19H-SiC (P3m1), +2% biaxial strain in the (10-10) plane, other dimensions held by non-SCC DFTB (tight binding) => strain energy 11.91 meV per atom, average in-plane stress (tensile positive) 8.117 GPa
orthorhombic ordered Zr0.25Ti0.75O2 (C222, No. 21), +1.2% shear strain between [100] and [010] by rigid-ion Morse (force field) => strain energy 0.328 meV per atom, shear stress component 0.713 GPa
Pt2Si (I4/mmm), +1.2% biaxial strain in the (110) plane by DFT (PBEsol) (remark: without LO-TO splitting) => ω_max(Γ) 331 cm^-1
tetragonal O8Si2TiZr (I-4m2, No. 119) by DFT (PBE) => hole effective mass (harmonic mean over directions) 2.266 mₑ
cubic lanthanum aluminate (Pm-3m, No. 221) by DFT (PBE) => E_form -3.31 eV atom⁻¹ [expt.: La2Al2O6 (R-3c): formation enthalpy -3588 kJ/mol (298 K)]
wurtzite indium nitride (P6_3mc, No. 186), +0.75% uniaxial strain along [1-100] by DFT (PBEsol) => atomic volume 15.4 Å³/atom [expt.: unstrained InN (P63mc): volume 15.39 Å³/atom (diffraction)]
monoclinic AlIn2N4Y (Pm, No. 6) by DFT (PBEsol) => mean distance between the yttrium site and the 4 closest atoms 2.210 Å
Cs2MnS2 (Ibam) by DFT (PBE) => a 7.450 Å, b 13.99 Å, lattice constant c 6.526 Å, ρ 3.759 g/cc, ⟨dNN⟩ 2.896 Å, shortest S nearest-neighbour distance 2.453 Å [expt.: a = 7.589, b = 13.781, c = 6.414 Å (diffraction, on the paper's own axes)]
trigonal ordered Ga0.75Al0.25N (P3m1, No. 156), at 10 GPa by DFT-LDA => theoretical bandgap 2.82 eV [expt.: Ga0.75Al0.25N (alloy): optical gap 4.2 eV (film, nanostructure, 10 K, approximate absorption edge, waveguide layer in GaN quantum dot heterostructure, photoluminescence excitation)]
baddeleyite (zirconia) by DFT (PBEsol) => electron band mass 1.40 mₑ
orthorhombic GeHfO10W2 (Pmm2, No. 25), -2% biaxial strain in the (001) plane by DFT (PBEsol) => longest Ge bond length in the first coordination shell 1.933 Å, relative change in the (001) interplanar spacing 1.130 %
hexagonal diamond Si (P63/mmc) by DFT (PBEsol) => hole effective mass (harmonic mean over directions) 0.262 mₑ [expt.: Si (phase not stated): hole mass 0.16 m_e (lowest hole mass)]